Calculated properties

TaPt in Cmcm, (010)-plane biaxial strain: -1.5%
functional: r²SCAN+SOC
V/N: 16 Å3/atom

Hf4SnS6Se4 in P3m1
functional: r²SCAN+D3(BJ)-ATM
V/N: 24 Å3/atom

ordered HgSe0.5Te0.5 in R3m, (11-20)-plane biaxial strain: +1.5%
functional: Stillinger-Weber (force field)
V/N: 31 Å3/atom

cubic BP
functional: DFT (PBEsol)
V/N: 12 Å3/atom
measured: volume = 11.77 Å³/atom (diffraction)